Simulation summary

Q: What does BEEF-vdW give for Sr2Mn4Si3Ge (space group Amm2)?
A: The density of states within about 0.2 eV of the Fermi energy is 0.541 states/eV per atom, the spin polarization near the Fermi level is -29.40 % and the highest spin magnetic moment among all atomic sites is 2.107 Bohr magnetons.

Task: estimate the DFT-PBEsol result for tetragonal Mg3Lu4Al (space group P4/mmm) (on the lattice of Mg3Sc4Al).
Answer: density of states within about 0.2 eV of the Fermi energy 0.807 states/eV per atom, isotropic shear modulus μ (Hill approximation) 34.63 GPa, modulus of elasticity (Hill average) 89.55 GPa, elastic constant C11 91.85 GPa, elastic constant C12 56.14 GPa and elastic constant C13 66.91 GPa

Q: What does hybrid DFT (HSE06) give for Nb3Ru (space group Pm-3n)?
A: The density of states within about 0.2 eV of the Fermi energy is 0.559 states/eV per atom.

Task: estimate the vdW-DF2 result for monoclinic W3Se4Te2 (space group Cm) (at 4.5 GPa).
Answer: density of states within about 0.2 eV of the Fermi energy 0.453 states/eV per atom

Task: estimate the DFT (r2SCAN) result for orthorhombic Pt3Ag5 (space group Cmmm) (remark: doubtful).
Answer: density of states within about 0.2 eV of the Fermi energy 0.364 states/eV per atom

Task: estimate the TPSS result for tetragonal NiPdHg2 (space group P4/mmm).
Answer: density of states within about 0.2 eV of the Fermi energy 0.394 states/eV per atom

Task: estimate the MS-PBEl result for orthorhombic HfRh5 (space group Cmmm) (+3% biaxial strain in the (100) plane, other dimensions held).
Answer: density of states within about 0.2 eV of the Fermi energy 1.109 states/eV per atom

Q: What does DFT (r2SCAN) give for cubic ScNiLiAl (space group F-43m)?
A: The density of states within about 0.2 eV of the Fermi energy is 0.847 states/eV per atom, the ⟨vF⟩ is 2.846 10⁵ m/s, the isotropic shear modulus μ (Hill approximation) is 56.11 GPa, the modulus of elasticity (Hill average) is 140.5 GPa, the elastic constant C11 is 158.5 GPa and the elastic constant C12 is 62.07 GPa.

Task: estimate the rVV10 result for trigonal Hg2ZnS3 (space group P-3m1).
Answer: density of states within about 0.2 eV of the Fermi energy 0.419 states/eV per atom

Q: What does DFT-PBEsol give for Fe2Ir4Cu3 (space group C2/m)?
A: The density of states within about 0.2 eV of the Fermi energy is 0.920 states/eV per atom, the spin polarization near the Fermi level is 17.41 % and the highest spin magnetic moment among all atomic sites is 2.404 Bohr magnetons.

Task: estimate the AM05 result for tetragonal Ba2ScBiN6 (space group P4/mmm).
Answer: density of states within about 0.2 eV of the Fermi energy 1.059 states/eV per atom

Q: What does DFT (LDA) give for tetragonal In2AsP (space group P4/mmm) (+2.25% shear strain between [001] and [110])?
A: The density of states within about 0.2 eV of the Fermi energy is 0.589 states/eV per atom and the ⟨vF⟩ is 6.706 10⁵ m/s.

Q: What does hybrid DFT (HSE06) give for tetragonal Ti2Zr2O (space group P4/mmm)?
A: The density of states within about 0.2 eV of the Fermi energy is 0.581 states/eV per atom.

Task: estimate the r²SCAN-L result for tetragonal NbW7 (space group P4/mmm).
Answer: density of states within about 0.2 eV of the Fermi energy 0.366 states/eV per atom

Q: What does DFT (r2SCAN) give for Sc4CoCu2Ga (space group R-3m) (-2.4% biaxial strain in the (10-10) plane)?
A: The density of states within about 0.2 eV of the Fermi energy is 0.575 states/eV per atom, the strain energy per atom is 10.59 meV per atom and the mean in-plane normal stress in the tension-positive convention is -4.245 GPa.

Task: estimate the vdW-DF result for orthorhombic TiW2Al6 (space group C222) (at 12 GPa).
Answer: density of states within about 0.2 eV of the Fermi energy 0.775 states/eV per atom

Q: What does optB86b-vdW give for tetragonal dicobalt boride (Co2B) (space group I4/mcm) (+1% uniaxial strain along [110], other dimensions held)?
A: The density of states within about 0.2 eV of the Fermi energy is 1.086 states/eV per atom, the spin polarization near the Fermi level is -49.64 % and the highest spin magnetic moment among all atomic sites is 0.907 Bohr magnetons.
In experiments on unstrained Co2B (I4/mcm), the ordered moment is 0.764 μB (for Co, saturation magnetization).

Q: What does DFT (LDA) give for orthorhombic Mo5Fe3 (space group Cmmm)?
A: The density of states within about 0.2 eV of the Fermi energy is 1.011 states/eV per atom, the spin polarization near the Fermi level is 33.26 % and the highest spin magnetic moment among all atomic sites is 1.698 Bohr magnetons.

Task: estimate the SG4 result for monoclinic Cd3ZnTe4 (space group C2/m).
Answer: density of states within about 0.2 eV of the Fermi energy 0.283 states/eV per atom

Task: estimate the hybrid DFT (HSE06) result for Sr2PtAg (space group R3m).
Answer: density of states within about 0.2 eV of the Fermi energy 0.573 states/eV per atom

Task: estimate the DFT-PBEsol result for full-Heusler MnCo2Al (-0.8% biaxial strain in the (110) plane).
Answer: density of states within about 0.2 eV of the Fermi energy 0.507 states/eV per atom, ⟨vF⟩ 1.529 10⁵ m/s, spin polarization near the Fermi level 86.66 %, highest spin magnetic moment among all atomic sites 2.586 Bohr magnetons, strain energy per atom 2.068 meV per atom and mean in-plane normal stress in the tension-positive convention -3.757 GPa

Task: estimate the optB88-vdW result for rhombohedral Au2InSn (space group R-3m).
Answer: density of states within about 0.2 eV of the Fermi energy 0.412 states/eV per atom and ⟨vF⟩ 11.72 10⁵ m/s

Task: estimate the r²SCAN+D3(BJ) result for monoclinic Zr2TaS5Te (space group Cm) (-0.5% biaxial strain in the (001) plane) (remark: doubtful).
Answer: density of states within about 0.2 eV of the Fermi energy 0.396 states/eV per atom

Q: What does optB88-vdW give for tetragonal Ru2PtNiAl4 (space group P4mm)?
A: The density of states within about 0.2 eV of the Fermi energy is 0.425 states/eV per atom.

Task: estimate the LDA (VWN) result for tetragonal USbTe (space group P4/nmm).
Answer: density of states within about 0.2 eV of the Fermi energy 2.800 states/eV per atom, spin polarization near the Fermi level 89.84 % and highest spin magnetic moment among all atomic sites 2.236 Bohr magnetons
Experiment gives USbTe (P4/nmm) an ordered moment of 1.93 μB (tetragonal P4/nmm, single crystal, for U, magnetization).

Task: estimate the vdW-DF2 result for tetragonal Ta2Ru4NiPt (space group P4/mmm).
Answer: density of states within about 0.2 eV of the Fermi energy 0.829 states/eV per atom

Task: estimate the DFT-PBEsol result for tetragonal Rh4AuIn3 (space group P4/mmm).
Answer: density of states within about 0.2 eV of the Fermi energy 0.561 states/eV per atom

Q: What does DFT (LDA) give for SrCu2O3 (space group Cmmm) (+3% uniaxial strain along [001], other dimensions held)?
A: The density of states within about 0.2 eV of the Fermi energy is 0.307 states/eV per atom.

Task: estimate the DFT (LDA) result for MgZr3C (space group Pm-3m).
Answer: density of states within about 0.2 eV of the Fermi energy 0.572 states/eV per atom

Q: What does DFT (LDA) give for TaOsAgO6 (space group P312) (+2% biaxial strain in the (0001) plane)?
A: The density of states within about 0.2 eV of the Fermi energy is 0.623 states/eV per atom, the spin polarization near the Fermi level is 2.87 % and the highest spin magnetic moment among all atomic sites is 0.341 Bohr magnetons.

Task: estimate the DFT-PBEsol result for rhombohedral SnB2VO6 (space group R-3) (-0.8% uniaxial strain along [0001]).
Answer: density of states within about 0.2 eV of the Fermi energy 0.513 states/eV per atom, spin polarization near the Fermi level 100 %, highest spin magnetic moment among all atomic sites 0.849 Bohr magnetons, strain energy per atom 0.179 meV per atom and tension-positive uniaxial stress -0.597 GPa

Q: What does DFT (LDA) give for Ti5Mo4Fe (space group P4/mmm)?
A: The density of states within about 0.2 eV of the Fermi energy is 1.355 states/eV per atom.